RPBE predicts that Heusler Pd2HfAl (Fm-3m) has a cell parameter a of 6.479 Å. In experiments on it, a = 6.367 Å (295 K, powder X-ray diffraction).

GGA-PBEsol predicts that cubic Cu12Sb4S13 (I-43m) has a cell parameter a of 10.186 Å. Experiment gives it a = 10.327 Å (tetrahedrite, 298 K, X-ray diffraction).

vdW-DF-cx gives tetragonal Cr5B3 (I4/mcm) a cell parameter a of 5.400 Å and a c-axis length of 9.879 Å. In the lab, it shows a = 5.46 Å (Cr5B3 type).

GGA-PBEsol predicts that full-Heusler TiRu2Si has a cell parameter a of 5.938 Å. In experiments on it, a = 5.96 Å (L2_1, powder, XRD Rietveld refinement).

r²SCAN+D3 gives orthorhombic LuLa3Se6 (Pnnm) a cell parameter a of 14.674 Å, a unit cell dimension b of 17.649 Å and a c-axis length of 4.163 Å. Experiment gives LuLa3Se6 (Pnnm) a = 14.62, b = 17.574, c = 4.154 Å (193 K, diffraction, on the paper's own axes).

r²SCAN+D3 gives α-MoSi2 (I4/mmm) a cell parameter a of 3.184 Å and a c-axis length of 7.786 Å. In the lab, MoSi2 (I4/mmm) shows a = 3.2, c = 7.86 Å (C11b).

BLYP gives 2H graphite (C) (remark: it relaxed far from the starting structure) a cell parameter a of 2.474 Å and a c-axis length of 14.723 Å. Measurements on it find a = 2.461, c = 6.701 Å (hexagonal, 293 K).

HSE gives orthorhombic RhGe a cell parameter a of 5.593 Å, a unit cell dimension b of 3.454 Å and a c-axis length of 6.215 Å. In experiments on it, a = 5.7, b = 3.25, c = 6.48 Å (diffraction, on the paper's own axes).

rev-vdW-DF2 predicts that langasite-type TaGa3Ca3Si2O14 has a cell parameter a of 8.131 Å and a c-axis length of 4.999 Å. When TaGa3Ca3Si2O14 (P321) is measured, a = 8.098, c = 4.977 Å (single crystal, 100 K, single-crystal X-ray diffraction).

r²SCAN+rVV10 predicts that CsGeB3O7 (Pna21) has a cell parameter a of 9.524 Å, a unit cell dimension b of 9.652 Å and a c-axis length of 6.988 Å. As measured, it has a = 9.542, b = 9.823, c = 7.009 Å (293 K, diffraction, on the paper's own axes).

r²SCAN+rVV10 predicts that epsilon-SnCu3 (Cmcm) has a cell parameter a of 5.455 Å, a unit cell dimension b of 47.595 Å and a c-axis length of 4.261 Å. As measured, SnCu3 (Cmcm) has a = 5.52, b = 47.79, c = 4.333 Å (293 K, diffraction, on the paper's own axes).

BLYP gives orthorhombic SrB4O7 (Pmn2_1) a cell parameter a of 10.922 Å, a unit cell dimension b of 4.506 Å and a c-axis length of 4.317 Å. As measured, SrB4O7 (Pmn21) has a = 10.706, b = 4.431, c = 4.237 Å (diffraction, on the paper's own axes).

GGA-PBE gives monoclinic ZnCs2Ge3S8 (P2_1/c) a cell parameter a of 7.378 Å, a unit cell dimension b of 17.206 Å, a c-axis length of 15.798 Å and a beta of 120.26 degrees.

vdW-DF3-opt2 predicts that Ba2SmInSe5 (Cmc21) has a cell parameter a of 4.301 Å, a unit cell dimension b of 18.828 Å and a c-axis length of 13.247 Å. Experimentally, it has a = 4.287, b = 18.805, c = 13.25 Å (153 K, diffraction, on the paper's own axes).

r²SCAN predicts that tolbachite (CuCl2) (C2/m) has a cell parameter a of 6.964 Å, a unit cell dimension b of 3.293 Å, a c-axis length of 6.842 Å and a beta of 119.36 degrees. When it is measured, a = 6.904, b = 3.3, c = 6.824 Å (298 K, powder X-ray diffraction, on the paper's own axes).

revPBE gives hexagonal Pb3Zr5 (P6_3/mcm) a cell parameter a of 8.701 Å and a c-axis length of 5.908 Å. In experiments on it, a = 8.53 Å (Mn5Si3 type).

HSE predicts that spinel Cr2ZnS4 has a cell parameter a of 10.018 Å. Measurements on it find a = 9.94 Å (H1_1 (spinel type), diffraction).

rev-vdW-DF2 gives PdTe2 (P-3m1) a cell parameter a of 4.076 Å and a c-axis length of 5.156 Å. When PdTe2 (P-3m1) is measured, a = 4.037, c = 5.126 Å (Cd(OH)2 type, 293 K, X-ray powder diffraction).

r²SCAN predicts that monoclinic Cu3Ba2NaS5 (C2/m) has a cell parameter a of 16.584 Å, a unit cell dimension b of 5.537 Å, a c-axis length of 10.437 Å and a beta of 98.49 degrees.

revPBE gives NbF5 (C2/m) (remark: it relaxed far from the starting structure) a cell parameter a of 11.978 Å, a unit cell dimension b of 16.760 Å, a c-axis length of 6.901 Å and a beta of 91.02 degrees. In experiments on it, a = 9.486, b = 14.297, c = 4.989 Å (single crystal, 100 K, single-crystal XRD, on the paper's own axes).

vdW-DF-cx gives NaOsO3 (Pnma) a cell parameter a of 5.380 Å, a unit cell dimension b of 7.571 Å and a c-axis length of 5.332 Å. Experiment gives it a = 5.338, b = 5.383, c = 7.582 Å (orthorhombic perovskite, single crystal, Pbnm setting, single-crystal XRD, on the paper's own axes).

r²SCAN gives alpha-Al2O3 (R-3c) a cell parameter a of 4.762 Å and a c-axis length of 13.002 Å. In the lab, it shows a = 4.758, c = 12.991 Å (sapphire, 298 K).

HSE predicts that La2O2(SO4) (C2/c) has a cell parameter a of 14.401 Å, a unit cell dimension b of 4.288 Å, a c-axis length of 8.391 Å and a beta of 107.09 degrees. When it is measured, a = 14.349, b = 4.285, c = 8.386 Å (powder, neutron and X-ray diffraction, on the paper's own axes).

HSEsol gives willemite-type Zn2GeO4 a cell parameter a of 14.162 Å and a c-axis length of 9.454 Å. When it is measured, a = 14.22, c = 9.48 Å.

revTPSS predicts that monoclinic In2Na2SiS6 (Cc) has a cell parameter a of 11.968 Å, a unit cell dimension b of 8.029 Å, a c-axis length of 12.323 Å and a beta of 107.73 degrees.

LAK gives C15 Fe2Y (Fd-3m) a cell parameter a of 7.607 Å. When Fe2Y (Fd-3m) is measured, a = 7.363 Å (MgCu2 type (C15)).

LAK gives orthorhombic ZrSi2 (Cmcm) a cell parameter a of 3.706 Å, a unit cell dimension b of 15.066 Å and a c-axis length of 3.669 Å. Experiment gives it a = 3.697, b = 14.74, c = 3.666 Å (powder, Debye-Scherrer X-ray diffraction, on the paper's own axes).

r²SCANh gives Ti2CS (P63/mmc) a cell parameter a of 3.192 Å and a c-axis length of 11.196 Å. In the lab, Ti2CS (P63/mmc) shows a = 3.209, c = 11.21 Å (Ti4C2S2 type, 298 K).

HSEsol predicts that α-Co2SiO4 has a cell parameter a of 10.164 Å, a unit cell dimension b of 5.939 Å and a c-axis length of 4.745 Å. When it is measured, a = 10.287, b = 5.989, c = 4.778 Å (55 K, diffraction, on the paper's own axes).

rVV10 gives CsCl-type PdLu (Pm-3m) a cell parameter a of 3.459 Å. As measured, it has a = 3.422 Å (diffraction).

B3LYP gives Pd2ZrSn (Fm-3m) a cell parameter a of 6.679 Å. As measured, Pd2ZrSn (Fm-3m) has a = 6.561 Å (cubic MnCu2Al-type full Heusler, 300 K, powder XRD).

SCAN gives chalcocyanite (CuSO4) a cell parameter a of 8.391 Å, a unit cell dimension b of 6.627 Å and a c-axis length of 4.824 Å. In experiments on CuSO4 (Pnma), a = 8.396, b = 6.676, c = 4.827 Å (single crystal, 100 K, single-crystal X-ray diffraction, on the paper's own axes).